According to BEEF-vdW, BaSrCuAs2 [No. 36] (shear strain of +1.5% between the [001] and [010] directions) (remark: doubtful: it relaxed to a cell whose proportions differ from the given one's by over 8%) has an average DOS within approximately ±0.2 eV of the Fermi level of 0.667 states/eV per atom, a strain energy of 0.345 meV atom⁻¹ and a shearing stress of 0.242 GPa.
At the DFT (PBEsol) level, WFeCoSi [No. 216] shows a minimum optical phonon frequency ω_min at the Γ point (imaginary modes negative) of 193.9 cm^-1.
According to PET-OMAD-S (machine-learned potential), Pt2Si [I4/mmm] (+2.4% biaxial strain in the (100) plane) has an average volume per atom of 15.4 Å³ per atom. When unstrained Pt2Si (I4/mmm) is measured, the volume is 15.49 Å³/atom (diffraction).
According to HISS+SOC, NbVN2 [No. 156] (in the unit cell of NbAlN2) has a calculated band gap of 0.00 eV.
According to DFT (PBEsol), ordered Cd0.25Mg0.75O [No. 115] has an average volume per atom of 12.9 Å³ per atom.
According to hybrid DFT (HSE06), AgInSn [No. 46] has an average DOS within approximately ±0.2 eV of the Fermi level of 0.363 states/eV per atom.
At the rSCAN level, MgZrRuRh [F-43m] shows an average DOS within approximately ±0.2 eV of the Fermi level of 0.570 states/eV per atom and an avg. Fermi velocity vF of 5.431 10⁵ m/s.
At the r²SCAN+D3(BJ) level, NbW2MoB4 [No. 38] shows an average DOS within approximately ±0.2 eV of the Fermi level of 0.337 states/eV per atom.